Crystal; Symmetry; System; Method; Remark; Result; expt.
EuRu2As2; I4/mmm; -; DFT-r2SCAN; -; "largest local moment 6.82 μ_B; saturation magnetization 0.86 T; modulus of the electron spin polarization P(E_F) 32 %; energetic preference for ferromagnetism over the lowest-lying alternative ordering 10 meV per magnetic atom"; saturation moment per atom 1.352 μB (polycrystal, 2 K, SQUID magnetometry in 10 kOe)
La2SrSe4; I-42d, No. 122; -; DFT-r2SCAN; -; "crystal density 5.87 g/cm^3; energy relative to competing phases -6 meV atom⁻¹; E_coh per atom 5.19 eV atom⁻¹"; -
LiGdCuTe4; P4/nmm; -; DFT-HSE06; -; calculated VBM–CBM gap 0.00 eV; -
Heusler InZrCu2; -; -; linear response in r²SCAN; -; λ 0.32; -
Pt2HgS3; P-3m1, No. 164; -; DFT-r2SCAN; -; "rigidity modulus 27 GPa; E-modulus 71 GPa"; -
Ti3AlH3; Pm-3n; -; DFT-r2SCAN; -; "crystal density 3.88 g/cm^3; energy relative to competing phases 37 meV atom⁻¹; E_coh per atom 3.98 eV atom⁻¹; D(E_F) 0.54 per eV per atom"; -
CdAg2GeTe3Se; Cm, No. 8; -; r²SCAN+rVV10; -; B_0 45 GPa; -
SnCdAg2SeS3; Cm, No. 8; -; r²SCAN+rVV10, without spin-orbit coupling, over all directions; -; CBM effective mass 0.12 m_0; -
CsTh2P3O12; C2/c, No. 15; -; DFT-r2SCAN; -; B_0 98 GPa; -
Al2SiSe; I-42d, No. 122; -; HSE06+D3; -; "calculated E_g (direct) 1.90 eV; calculated band gap in the presence of spin-orbit coupling 1.70 eV; crystal density 2.96 g/cm^3; energy relative to competing phases 102 meV atom⁻¹"; -
Os2ZrSc; Fm-3m, No. 225; -; Ziman's formula (on r²SCAN's electron-phonon coupling, with PBEsol's spin-orbit correction); -; phonon-limited (1/ρ)(dρ/dT) at room temperature 0.367 % per K; -
Y2Ni3Sn5; Cmc21; -; DFT-r2SCAN; -; intrinsic (phonon-limited) resistivity along the easy transport direction at room temperature 59.06 uOhm cm; -
ordered Sc3Se0.5S1.5; P21/m, No. 11; -; DFT-r2SCAN; -; ΔH_f -1.59 eV atom⁻¹; -
AlFe4Ge; P3m1, No. 156; (10-12) surface plane; DFT-r2SCAN; -; surface energy 1.59 J/m^2; -
Pd2Ca2Ge; C2/c, No. 15; -; DFT-r2SCAN; -; "crystal density 5.73 g/cm^3; energy relative to competing phases 21 meV atom⁻¹; E_coh per atom 4.05 eV atom⁻¹; D(E_F) 0.55 per eV per atom"; -
perovskite gadolinium orthogallate; -; -; DFT-HSE06; -; net magnetic moment μ 0.00 μB per atom; -
ordered Cd0.2Zn0.8O; P3m1, No. 156; temperature: 300, mass of: Cd, mass: 24.3; Boltzmann equation in the hybrid HSE06, with Cd's mass set to 24.3; -; "average κ_L at room temperature (HSE06 BTE, one element's mass modified) 21.84 W/(m K); κ_L along the highest-κ_L direction with one element's mass modified (BTE, HSE06, 300 K) 25.08 W/(m K); lattice thermal conductivity along the least conductive direction at room temperature (BTE, HSE06, atomic mass of one element changed) 15.36 W/(m K); HSE06 BTE anisotropy factor of κ_lat (max/min over directions) at room temperature with the mass of one atomic species changed 1.63; average isotopically pure lattice thermal conductivity at room temperature (BTE, HSE06, atomic mass of one element changed) 23.20 W/(m K); mean frequency-normalised phonon broadening at room temperature from HSE06 Boltzmann transport with one element's atomic mass artificially changed 1.23 %"; -
wurtzite-derived zinc antimony nitride; -; -; DFT-r2SCAN; -; calculated E_g (direct) 0.65 eV; Zn2SbN3 (alloy, P63mc): band gap 1.55 eV (film, 4.25 K, near-band-edge photoluminescence)
Bi2Pt3S2; I213, No. 199; -; DFT-r2SCAN; -; B_0 82 GPa; -
CuPtBa2; R3m, No. 160; -; the Boltzmann equation for a metal (r²SCAN, scaled by Ziman's formula, with PBEsol's spin-orbit correction); -; phonon-limited resistivity at 77 K from the Ziman formula (r2SCAN, including any spin-orbit correction) 7.96 uOhm cm; -
PbGeS2; Pmc21; (010) surface; r²SCAN+rVV10; -; surface energy 0.50 J/m^2; -
strontium zinc oxide (SrZnO2); Pnma, No. 62; (011) surface plane; DFT-r2SCAN; -; surface energy 1.21 J/m^2; -
ZrTi3N; Pm-3m; (310) surface; DFT-r2SCAN; -; surface energy 2.00 J/m^2; -
Zn2Mg6Ba; P4/mmm, No. 123; -; vdW-DF-cx; -; cell volume per atom 24.4 Å3/atom; -
ScHf2NbCo8; R3m; -; DFT-PBEsol; -; ΔH_f -0.34 eV atom⁻¹; -
Cr4SiS8; F-43m, No. 216; -; DFT-r2SCAN; -; ΔH_f -0.94 eV atom⁻¹; -
WSi; P4/nmm; -; r²SCAN, for the best-conducting or the mean polarisation; above a zero of ε1 at 1.02 eV that is too damped to count; lowest plasmon energy (best-conducting or mean polarization) 23.53 eV; -
Ag8SiS6; Pna21; -; DFT-r2SCAN; -; cell volume per atom 19.8 Å3/atom; volume 19.59 Å³/atom (diffraction)
MgBaO2; P3121, No. 152; -; r²SCAN, of the electrons alone, at long wavelengths; -; "birefringence δ 0.021; refr. index 1.844"; -
Gd6TeO12; R-3, No. 148; -; DFT-r2SCAN; -; ΔH_f -3.29 eV atom⁻¹; -
ScBiS3; R3c, No. 161; -; DFT-r2SCAN; -; LTC in the direction of easiest heat flow at room temperature from the phonon Boltzmann equation at the r2SCAN level 2.58 W/(m K); -
SnHfO4; P2/c, No. 13; temperature: 300, grain: 20; DFT-r2SCAN; -; "LTC in the direction of easiest heat flow at room temperature from the phonon Boltzmann equation at the r2SCAN level 18.11 W/(m K); average lattice thermal conductivity κ_L at room temperature without isotope scattering (Boltzmann transport equation, r2SCAN) 16.18 W/(m K); proportion of heat-carrying phonon scattering due to four-phonon interactions in an r2SCAN BTE calculation at room temperature 2.7 %; κ-weighted median phonon MFP (r2SCAN, BTE, 300 K) 76.0 nm; lattice thermal conductivity along the a axis at room temperature from the Boltzmann transport equation with r2SCAN 17.02 W/(m K); b-axis κ_l at room temperature obtained by solving the BTE with the r²SCAN functional 13.01 W/(m K)"; -